Simulation summary

Calculations on Ti₂W₈Fe₅ (space group P4₂/mnm) with PBEsol yield a shear modulus of 133 GPa and a Young's modulus of 343 GPa.

With r2SCAN, we obtain for Li₂RuNbO₆ (space group R3̄) a bulk modulus of 90 GPa.

With HSE06, we obtain for CsRbPbSn (space group C2/c) a calculated band gap of 0.92 eV.

With r2SCAN+rVV10, we obtain for Sc₃Si₄Bi₃ (space group P2/m) a formation energy of -0.47 eV/atom.

In experiments on PbTa4O11 (R3), the band gap is 3.8 eV (powder). Calculations on PbTa₄O₁₁ (space group P2/c) with r2SCANh yield a calculated least direct gap of 4.56 eV, a calculated band gap with spin-orbit coupling of 4.48 eV, a density of 9.05 g/cm³ and an energy above competing phases of 17 meV/atom.

Calculations on Mg₂TiS₄ (space group Cmmm) with r2SCAN yield a density of 2.75 g/cm³, an energy above competing phases of 28 meV/atom and a cohesive energy of 4.42 eV/atom.

Calculations on SrBiCrTcO₆ (space group R3) with r2SCAN yield a calculated band gap of 1.15 eV.

Calculations on Sr2MoO5 (space group Pna21) with r2SCAN yield a volume of 13.8 Å³/atom.

Calculations on Mn3Se2S (space group Cmcm) with r2SCAN+rVV10 yield a magnetic moment of 0.00 μB/atom.

Calculations on Ta₂NiH₃ (space group Cc) (element: Ta) with r2SCAN, with a core hole yield a mean Ta 4f7/2 binding energy with a core hole of 22.99 eV and a range of the Ta 4f7/2 binding energies over the sites of 0.08 eV.

Calculations on WCo₂Pt (space group Fm3̄m) with r2SCAN yield a density of 15.62 g/cm³, an energy above competing phases of 133 meV/atom, a cohesive energy of 5.77 eV/atom and a states at Fermi level of 0.43 per eV per atom.

Calculations on HfGeS₃ (space group Pnma) with HSE06 yield a calculated band gap of 1.60 eV.